Computed values

## cubic FeS₂, 10 GPa
PET-MAD-S 1.6 (machine-learned potential) results
volume: 12.4 Å³/atom
measured: FeS2 (Pa-3) at ambient pressure: volume = 13.25 Å³/atom (diffraction)

## Mg₂AsSbO₆ (space group #148)
r2SCAN+D3(BJ) results
volume: 11.6 Å³/atom